- PbClBr [Pnma, #62], bismuth substituting for lead, 1 out of 8: HISS calculated widest gap near the Fermi level 2.260 eV, calculated gap between filled and empty levels 1.872 eV, net spin moment of the cell 1 μB, largest spin moment on one atom 0.453 μB
- AgNaC2N2 [R-3m, #166], cadmium substituting for silver, 1 out of 4: PBE0-1/3 (remark: doubtful: the k-mesh, or the interpolation on it, may be too coarse) calculated widest gap near the Fermi level 3.337 eV, net spin moment of the cell 0.000 μB, largest spin moment on one atom 0.000 μB
- KNbO3 [Fd-3m], Cs substituting for K, 1 in 8: Hartree-Fock+SOC calculated widest gap near the Fermi level 12.14 eV, calculated gap between filled and empty levels 12.14 eV
- HfBaAs2O8 [P-3, #147]: hybrid DFT (HSE06) calculated widest gap near the Fermi level 6.029 eV, calculated gap between filled and empty levels 6.029 eV
- Nb2ZrMgO8 [P2, #3], neutral vacancy on the niobium sublattice (site 2 of 2), 48-site supercell: B3PW91 (remark: doubtful) calculated widest gap near the Fermi level 2.421 eV, calculated gap between filled and empty levels 2.421 eV, net spin moment of the cell 3 μB, largest spin moment on one atom 1.146 μB
- lithium niobite (LiNbO2), copper substituting for niobium, 1 out of 8: mBEEF calculated widest gap near the Fermi level 0.364 eV, calculated gap between filled and empty levels 0.000 eV
- GeSiO4 [Cmmm], S substituting for O (next to 2 Ge and 1 Si), 1 in 32: hybrid DFT (HSE06) calculated widest gap near the Fermi level 4.240 eV, calculated gap between filled and empty levels 4.240 eV
- Sr2ZnTeO6 [C2/m], F substituting for O (5-fold site), 1 in 24: hybrid DFT (HSE06) calculated widest gap near the Fermi level 2.563 eV, calculated gap between filled and empty levels 0.000 eV [lab value: undoped Sr2ZnTeO6 (C2/m): band gap 4.14 eV (powder, 298 K, diffuse reflectance)]
- PbCl2 (lead chloride) [Fm-3m, #225], neutral chlorine self-interstitial, 24-site supercell: hybrid DFT (HSE06) (remark: doubtful: the cell, or its vacuum, may be too small for this result) calculated widest gap near the Fermi level 3.274 eV, calculated gap between filled and empty levels 1.016 eV [lab value: undoped PbCl2 (orthorhombic, Pnma): band gap 4.86 eV (5 K, from n=1 and n=2 excitons, assumed hydrogenic, exciton series)]
- CN [Pnnm], Cl substituting for N, 1 in 16: GW (G0W0 from PBEsol) calculated widest gap near the Fermi level 1.467 eV, calculated gap between filled and empty levels 1.467 eV
- ICl (iodine monochloride) [Cm, #8], neutral iodine on the chlorine site (1-fold site), 32-site supercell: HSE06+D3(BJ) calculated widest gap near the Fermi level 2.469 eV, calculated gap between filled and empty levels 2.469 eV
- Ga3Al3P5As [P2], Ge substituting for Al (next to 1 As and 3 P), 1 in 6: DFT (PBEsol) calculated widest gap near the Fermi level 1.037 eV, calculated gap between filled and empty levels 0.000 eV